According to r²SCAN, a (111)-oriented surface of NaAl(CN2)2 (space group C2/m, No. 12) has an ionization energy of 5.67 eV.

According to HSEsol, CdZnGa3As3S2 (space group Cm, No. 8) has a magnetic moment of 0.00 μB per atom.

At the Meep, on r2SCAN with the gap of HSE06 level, Ni2CrMoO8 (space group Amm2, No. 38) shows a wire-grid extinction ratio at 193 nm of 47.7 dB and a wire-grid transmittance at 193 nm of 27 %.

According to HSE, Cd2AsI (space group P-4m2, No. 115) has a calculated least direct gap of 1.43 eV and a calculated band gap with spin-orbit coupling of 1.27 eV.

At the r2SCAN+rVV10 level, a (11-20)-oriented surface of HfGe4S6 (space group R3c, No. 161) shows a surface energy of 0.14 J/m².

According to r²SCAN, Al2SiO5 (space group Pnnm) (temperature: 600) has a lattice thermal conductivity along c at 600 K by the Boltzmann equation in r2SCAN of 7.38 W/(m K).

At the r²SCAN level, Mg6Pd3Sn (space group P4/mmm) shows a bulk modulus of 58 GPa.

At the HSE level, CuGaSnTe4 (space group I-4, No. 82) shows a volume of 31.6 Å³ per atom.

According to AMSET (on r2SCAN's bands), orange mercuric iodide (space group P4_2/nmc, No. 137) has a mobility of electrons in the photodiode of 42.8 cm²/(V s) and a mobility of holes in the photodiode of 5.1 cm²/(V s).

According to r2SCAN+rVV10, Mg3Zr4N7 (space group I4/mmm, No. 139) has a width of the clear window above the lowest plasmon of 0.39 eV, a width of the hyperbolic range of photon energy of 0.62 eV, a chroma C* of 10, a lightness L* of 49, a redness a* of 0.00 and a yellowness b* of -10.

At the isotropic Eliashberg theory in r2SCAN level, B2 LaMg (space group Pm-3m) shows a superconducting temperature by isotropic Eliashberg theory in r2SCAN of 1.7 K.

According to Meep, on r2SCAN with the gap of HSE06, RhVO4 (rhodium vanadate) (space group I4_1md, No. 109) has a wire-grid extinction ratio at 248 nm of 39.2 dB and a wire-grid transmittance at 248 nm of 43 %.

According to r2SCAN's bands fitted to HSE06's (with spin-orbit coupling), Ag2ZnIn2S5 (space group Cm) has a band gap of the bands used, in HSE06 with spin-orbit coupling of 1.25 eV.

At the Meep, on r2SCAN level, Zr6ReOs2 (space group I4/mmm, No. 139) (gap: HSE06, wavelength: 365, period: 100, width: 30, height: 150) shows a wire-grid extinction ratio at 365 nm of 39.3 dB and a wire-grid transmittance at 365 nm of 65 %.

According to r²SCAN, CaBi2O4 (space group C2/m, No. 12) has a bulk modulus of 26 GPa.

At the r2SCAN+rVV10 level, LiAlSiS4 (space group Pc, No. 7) shows a formation energy of -1.15 eV per atom.

According to r2SCAN+rVV10, FeTe (iron telluride) (space group I-4m2, No. 119) has a shear modulus of 13 GPa and a Young's modulus of 35 GPa.

At the HSE level, CaMgMn2O4 (space group Pmn2_1, No. 31) shows a calculated least direct gap of 3.09 eV.

At the r²SCAN level, Fe2Si3 (space group P-4c2, No. 116) shows a formation energy of -0.17 eV per atom.

According to r2SCAN+rVV10, NaInSb4 (space group F222, No. 22) has a volume of 34.3 Å³ per atom.

According to a learned potential, harmonic, on a structure that the potential relaxed and DFT didn't, NaSb3S5 (space group C2/m) has a lowest optical phonon at Γ (negative if imaginary) by a learned potential of -92 cm⁻¹, a highest phonon at Γ without the LO shift by a learned potential of 337 cm⁻¹, a lowest phonon among the waves that double the cell (negative if imaginary) by a learned potential of -108 cm⁻¹, a most imaginary phonon (negative, or 0 if there is none) by a learned potential of -108 cm⁻¹ and a top of the phonon spectrum by a learned potential of 343 cm⁻¹.

At the r²SCAN level, HgZn2Se3 (space group Cc, No. 9) shows a magnetic moment of 0.00 μB per atom.

At the phonons at Γ and the response to a field (r2SCAN) level, AgCuSc2Te4 (space group P3m1, No. 156) (temperature: 900, bands: hse06, carriers: electrons, doping: 19) shows a static permittivity, as AMSET was given it of 18.8 and a polar phonon's effective energy of 26 meV.

At the r2SCAN+rVV10 level, zinc-blende aluminum antimonide (temperature: 300) shows a lattice thermal conductivity in its best direction at 300 K by the Boltzmann equation in r2SCAN of 56.38 W/(m K), a mean lattice thermal conductivity with one isotope of each element at 300 K by the Boltzmann equation in r2SCAN of 58.78 W/(m K), a share of the heat-carrying phonons' scattering that is by four-phonon collisions in r2SCAN with dispersion forces at 300 K of 21 %, a free path beyond which half of the heat is carried at 300 K by the Boltzmann equation in r2SCAN of 325.0 nm, a lattice thermal conductivity along a at 300 K by the Boltzmann equation in r2SCAN of 56.38 W/(m K) and a lattice thermal conductivity along b at 300 K by the Boltzmann equation in r2SCAN of 56.38 W/(m K). In the lab, it shows a thermal conductivity of 0.56 W/(cm K) (zincblende, 300 K).

At the r2SCAN+U level, CuGaO2 (copper gallium oxide) (space group I-4m2, No. 119) shows a highest vibration at Γ, without the longitudinal shift of 712 cm⁻¹, a share of the strongest infrared line in the strength of all of 47 %, a strength of the strongest infrared line of 770 km/mol per formula unit and a strength per volume of all the infrared lines of 30.31 km/mol per Å³. Measurements on CuGaO2 (rhombohedral delafossite, R-3m) find a highest zone-centre phonon of 729 cm⁻¹ (Raman spectroscopy).

At the Eliashberg theory (on r2SCAN's linear response, with PBEsol's spin-orbit correction) level, GeSbTe3 (space group R3m, No. 160) (spin-orbit: if heavy) shows a coherence length without defects in r2SCAN, with any correction for spin-orbit coupling of 441 nm and a product of λ and the phonons' mean square energy in r2SCAN, with any correction for spin-orbit coupling of 53 meV².

At the r2SCAN+rVV10 level, antifluorite magnesium stannide (space group Fm-3m, No. 225) shows a magnetic moment of 0.00 μB per atom.

At the r²SCAN level, a (111)-oriented surface of Mo4ReSi3 (space group I4/mcm, No. 140) shows a surface energy of 2.54 J/m².

At the r2SCAN+D4 level, a (0001)-oriented surface of GeBr2 (germanium dibromide) (space group R-3m, No. 166) shows a surface energy of 0.08 J/m².

According to BSE on r2SCAN, (SF3)(BF4) (trifluorosulfonium tetrafluoroborate) (space group R3, No. 146) has a linear dichroism of the S K edge of 2.15 Mb and a depth of the S K edge's first peak under the conduction band by the Bethe-Salpeter equation of 8.1 eV.

At the r²SCAN level, Zn5Ga12O2N14 (space group Pm, No. 6) shows a lattice thermal conductivity in its best direction at 300 K by the Boltzmann equation in r2SCAN of 53.79 W/(m K).

According to r2SCAN with spin-orbit coupling, Ti6PtPb (space group F4132) has a mean spin splitting at the Fermi level in r2SCAN of 27 meV.